How well do first-principles methods describe CsNbO3 (P21/c)?

Volume. In the lab it is 18.67 Å³/atom (diffraction). Calculations give 18.99 Å³/atom with DFT-r2SCAN.